Computed values

| Formula | Space group | Functional | Density of states within about 0.4 eV of the Fermi level [states/eV per atom] | Spin polarisation near the Fermi level [%] | Largest spin moment on one atom [μB] | measured |
|---|---|---|---|---|---|---|
| orthorhombic MnCoGe | - | DFT (PBEsol) | 0.640 | -29.63 | 3.011 | ordered moment = 3.54 μB (for Mn, 1.2 K, neutron powder diffraction) |
| copper molybdate (CuMoO4) | P2/c | DFT (PBEsol) | 0.414 | -50.92 | 0.588 | - |